With HSE06+D3, we obtain for BSe in R-3m a computed Eg^dir of 3.89 eV and a crystallographic density Dx of 4.84 g/cc.
Calculations on BaSbF7 in P-1 with HSE06 yield a computed Eg^dir of 5.67 eV.
With HSE06, we obtain for AgYF4 in P3 a computed Eg^dir of 4.75 eV and a computed band gap with SOC of 4.56 eV.
Calculations on Ta2O5 in Pm-3m with HSE06 yield a computed Eg^dir of 3.81 eV, a computed band gap with SOC of 3.79 eV, a crystallographic density Dx of 3.31 g/cc and an energy relative to the most stable decomposition products of 210 meV atom⁻¹. In the lab, Ta2O5 (Amm2) shows a band gap of 4.0 eV (powder, diffuse reflectance). In the lab, Ta2O5 (phase not stated) shows a band gap of 3.9 eV and a density of 8.2 g/cm³ (given as specific gravity).
With r2SCAN+rVV10, we obtain for Ga3BaLiN4 in P42/m a computed Eg^dir of 2.33 eV.
Calculations on Al3GaO6 in R3 with HSE06 yield a computed Eg^dir of 6.96 eV, a computed band gap with SOC of 6.88 eV, a crystallographic density Dx of 4.68 g/cc and an energy relative to the most stable decomposition products of 13 meV atom⁻¹. In experiments on Al3GaO6 (alloy, R-3c), the band gap is 7.88 eV (film, XPS energy-loss onset).
With r²SCAN, we obtain for Dy3Se4O12F in P63mc (remark: 4f levels left out) a computed Eg^dir of 4.38 eV.
With HSE06, we obtain for Ti2HfSr2KON5 in P4/nmm a computed Eg^dir of 2.02 eV.
Calculations on BiAlB2O6 in R-3c with HSE06 yield a computed Eg^dir of 5.53 eV.
With HSE06+D3, we obtain for P2Se3 in P21/c a computed Eg^dir of 2.46 eV, a computed band gap with SOC of 2.22 eV, a crystallographic density Dx of 4.32 g/cc and an energy relative to the most stable decomposition products of -10 meV atom⁻¹.
Calculations on MoSb2O8 in P21 with HSE06 yield a computed Eg^dir of 2.90 eV.
With HSE06, we obtain for Be2MgS3 in Cmc21 a computed Eg^dir of 5.06 eV, a crystallographic density Dx of 2.30 g/cc and an energy relative to the most stable decomposition products of 39 meV atom⁻¹.